Computed values

MgPbSSe [P6̄m2] by r2SCAN → volume 23.6 Å³/atom
Cs4TeSSe4 [Cm] by r2SCAN → volume 39.7 Å³/atom
CuZrP₂ [P4/nmm] by PET-OMAD-S (machine-learned potential) → volume 14.6 Å³/atom
AgCdInS3 [Cm] by HSE06 → volume 25.1 Å³/atom
YCo2AlC [Cmcm] by PET-OMat-S (machine-learned potential) → volume 13.8 Å³/atom
ZnCu [Fd3̄m] by optPBE-vdW → volume 13.4 Å³/atom; vs lab value: ZnCu (Pm-3m): volume = 12.77 Å³/atom (diffraction)
NaO (sodium peroxide) [P6̄m2] by HSE06 → volume 12.7 Å³/atom; vs lab value: NaO (P-62m): volume = 12.48 Å³/atom (diffraction)
InAgGa₂S₄ [I4/m] by r2SCAN → volume 22.2 Å³/atom
Ga₅N₂Sb₃ [Cm] by PBEsol → volume 20.3 Å³/atom
Cr2Ga2Se3S3 [Cm] by rev-vdW-DF2 → volume 20.7 Å³/atom
PuOF (plutonium oxyfluoride) [P4/nmm] by SevenNet-l3i5 (machine-learned potential) → volume 15.1 Å³/atom
RhPt5Pd4 [P4/mmm] by PBEsol → volume 14.7 Å³/atom